Calculated properties

crystal, symmetry, functional, remark, result, measured
tetragonal CuTh₂C₂, "I4/mmm, tetragonal", r2SCAN meta-GGA, -, cell volume per atom 18 Å^3/atom, -
monoclinic Ca₅As₄P₄, "C2/m, monoclinic", r²SCAN+rVV10, -, computed bandgap 1.2 eV, -
rhombohedral InBiTe₂, "R-3m, rhombohedral", r²SCAN+rVV10, without spin-orbit coupling, computed bandgap 0.0 eV, -
monoclinic CrMn₂I₄Br₂, "C2/m, monoclinic", r2SCAN meta-GGA, -, maximum phonon frequency ω_max at the Gamma point (no NAC) 232 cm-1; IR intensity ratio I_max/ΣI 34 %; maximum IR mode intensity 349 km/mol per formula unit; summed intensity of all IR-active modes per unit volume 3.41 km/mol per Å³, -
triclinic Mo₃Fe₂NaO₁₂, "P-1, triclinic", "HSE06, on the structure from r²SCAN+U, of the electrons alone, at long wavelengths", -, birefringence δ 0.131; refractive index 1.931, -
wolframite-type WNiO₄, -, HSE06 hybrid DFT, -, computed lowest direct bandgap 4.06 eV, "WNiO4 (P2/c): smallest direct gap 3.0 eV (nanostructure, UV-Vis-NIR absorbance)"
Co5Al4Ge, R-3m, r2SCAN meta-GGA, -, cell volume per atom 11 Å^3/atom, -
orthorhombic ZnCo₂Zr₂, "Immm, orthorhombic", r²SCAN+rVV10, -, magnetic moment 0.0 μB/atom, -